formula & space group & case & theory & remark & result & observed \\
\hline
rhodochrosite (MnCO3) & #167 & -1% equibiaxial strain in (10-10) & SCAN & - & highest spin moment of any atom 4.554 μB & unstrained MnCO3 (calcite, R-3c): ordered moment 5 μB (for Mn) \\
orthorhombic Eu6Si5C2 & #59 & - & PBE+U & - & highest spin moment of any atom 6.760 μB & - \\
orthorhombic perovskite TiFeO3 & - & +2% equibiaxial strain in (100) & revPBE & not the ground state & highest spin moment of any atom 3.678 μB & unstrained TiFeO3 (ilmenite, R-3): ordered moment 4 μB (for Fe) \\
monoclinic H4NiO2Cl2 & #12 & - & rSCAN & - & highest spin moment of any atom 1.638 μB & - \\
Li2MnO2F & Cc & -1% biaxial strain in the (001) plane & DFT-PBEsol & - & highest spin moment of any atom 3.599 μB; elastic strain energy 1.539 meV/atom; average in-plane stress (σxx + σyy)/2 (tensile > 0) -2.262 GPa & - \\
monoclinic MoCrSi2 & #4 & -0.8% equibiaxial strain in (001) & revPBE & doubtful & highest spin moment of any atom 0.628 μB & - \\
rhombohedral BiMn2InO6 & #146 & - & DFT-PBE & - & highest spin moment of any atom 3.942 μB & - \\
hexagonal Mn2Zn2Ga2O7 & #194 & - & DFT (r2SCAN) & - & highest spin moment of any atom 4.460 μB & - \\
Zr2Co3Ga & P63/mmc & - & DFT-PBE & - & highest spin moment of any atom 0.000 μB & - \\
MnBi2S4 & - & two-dimensional crystal & HSEsol & - & highest spin moment of any atom 4.469 μB & - \\
orthorhombic Pd2NiCd & #25 & spins antiparallel between neighbouring (001) planes & DFT-PBE & - & highest spin moment of any atom 0.380 μB & - \\
Li3Ni3SiO8 & P2/m & - & DFT (r2SCAN) & - & highest spin moment of any atom 0.910 μB & - \\
trigonal NaBaFeF6 & #163 & - & PBE+U & - & highest spin moment of any atom 4.430 μB & - \\
monoclinic NaCoSi2O6 & #15 & - & DFT (r2SCAN) & - & highest spin moment of any atom 3.080 μB & - \\
monoclinic La2MnPtO6 & #14 & - & PBE+U & - & highest spin moment of any atom 4.510 μB & - \\
monoclinic RbTiV2O7 & #13 & - & DFT (r2SCAN) & - & highest spin moment of any atom 0.530 μB & - \\
hexagonal Mo3VTe8 & #187 & +3% equibiaxial strain in (0001) & DFT-PBE & - & highest spin moment of any atom 0.862 μB & - \\
orthorhombic SrLaFeO4 & #63 & - & DFT-PBEsol & doubtful & highest spin moment of any atom 2.824 μB & SrLaFeO4 (K2NiF4 type, I4/mmm): ordered moment 4.96 μB (single crystal, for Fe) \\
Ta3Co5B2 & P4/mbm & - & DFT-PBE & - & highest spin moment of any atom 0.010 μB & - \\
CrBr3 & R-3 & - & WC & - & highest spin moment of any atom 3.089 μB & ordered moment 2.83 μB (rhombohedral BiI3 type, for Cr, polarized neutron diffraction) \\
CrVO4-III & - & - & PBE+U & - & highest spin moment of any atom 2.930 μB & ordered moment 2.1 μB (CrVO4 type, for Cr, neutron diffraction) \\
wurtzite MnO & P63mc & spins alternating (11-20) planes & LAK & - & highest spin moment of any atom 4.284 μB & MnO (rock-salt, Fm-3m): ordered moment 4.7 μB (for Mn) \\
VSe & Cmcm & at 8 GPa & DFT-PBEsol & - & highest spin moment of any atom 1.869 μB & - \\
monoclinic CrBr2 & #12 & at a pressure of 3 GPa & hybrid DFT (HSE06) & not the ground state & highest spin moment of any atom 3.567 μB & - \\
monoclinic Mg2TiFe3O8 & #15 & - & DFT (r2SCAN) & - & highest spin moment of any atom 4.110 μB & - \\
hexagonal Gd2Zr3Ir3 & #193 & - & PBE+U & - & highest spin moment of any atom 6.960 μB & - \\
NaCo5O3F5 & Cm & - & DFT-PBE & not the ground state & highest spin moment of any atom 2.478 μB & - \\
trigonal CdMn2Te3 & #156 & - & hybrid DFT (HSE06) & - & highest spin moment of any atom 4.429 μB & - \\
orthorhombic RbNiPO4 & #33 & - & DFT (r2SCAN) & - & highest spin moment of any atom 1.710 μB & - \\
La2ScFeO6 & P4/mmm & - & SCAN & doubtful & highest spin moment of any atom 4.002 μB & - \\
orthorhombic Eu2Pt2NiC6 & #65 & - & PBE+U & - & highest spin moment of any atom 6.660 μB & - \\
monoclinic SrCoPt3As6 & #15 & - & DFT-PBE & - & highest spin moment of any atom 0.000 μB & - \\